face-centered cubic Pd, (111)-oriented surface, 4.5 Å slab by revPBE => work function φ 4.96 eV [observed: work function 5.55 eV ((111) face)]
Mg2ZnO3 (I4/mmm), (001) surface, 6.3 Å film by PBE0@PBE => E_vac − E_CBM 1.77 eV